Computed values

[GGA-PBEsol] Al5P2As3 (space group R3m): hole mass (harmonic mean over directions) = 0.283 m_e
[PET-MAD-S 1.6+D3(BJ) (machine-learned potential)] GaAl2As3 (space group P3m1), -2.4% biaxial strain in the (0001) plane (remark: without LO-TO splitting): highest zone-center phonon = 395 cm⁻¹
[GGA-PBE] TaRuRhCo (space group Pmmm): lowest optical phonon at the zone centre (negative if imaginary) = 127.5 cm⁻¹
[revPBE] Sc2Ru3Co3C2 (space group P-4m2): density of states within about 0.2 eV of the Fermi level = 0.578 states/eV per atom
[PBE+D3(BJ)] Li2HOCl (space group Pnma): computed smallest direct gap = 5.216 eV
[GW (G₀W₀@PBE)] wurtzite cadmium sulfide: computed smallest direct gap = 1.803 eV; vs experimental value: band gap 2.42 eV
[MACE-MPA-0 (machine-learned potential)] Ba2HfPbO6 (space group P4/mmm): formation energy = -2.67 eV per atom
[GGA-PBEsol] InScO3 (space group R3c): formation energy = -2.60 eV per atom
[GFN1-xTB (tight binding)] Sn3Si5 (space group P-43m), -2.4% uniaxial strain along [111]: volume = 25.3 Å³ per atom
[DFT-LDA] Pb3CdTe4 (space group Imma), -0.8% biaxial strain in the (100) plane: volume = 30.3 Å³ per atom
[PET-OMat-S (machine-learned potential)] TaVC (space group P3m1): volume = 12.5 Å³ per atom
[GGA-PBE] MgZn3O4 (space group Cm): lattice constant a = 11.97 Å, lattice constant b = 3.296 Å, lattice constant c = 5.685 Å, density = 4.784 g/cm³, mean distance to the nearest neighbour = 1.994 Å, β of the conventional cell = 118.3 °
[PET-OMAD-S (machine-learned potential)] SnSi4C5 (space group I-4m2) (remark: without LO-TO splitting): highest zone-center phonon = 857 cm⁻¹
[GFN1-xTB (tight binding)] SiGe (space group P-6m2), -2% uniaxial strain along [11-20]: lowest optical phonon at the zone centre (negative if imaginary) = 60.87 cm⁻¹
[DFT-LDA] Sc3InGa2N6 (space group C2), on the lattice of Sc3InAl2N6: electron effective mass = 0.50 electron masses
[GGA-PBE] Tb4Fe13B4 (space group Cmmm): volume = 14.2 Å³ per atom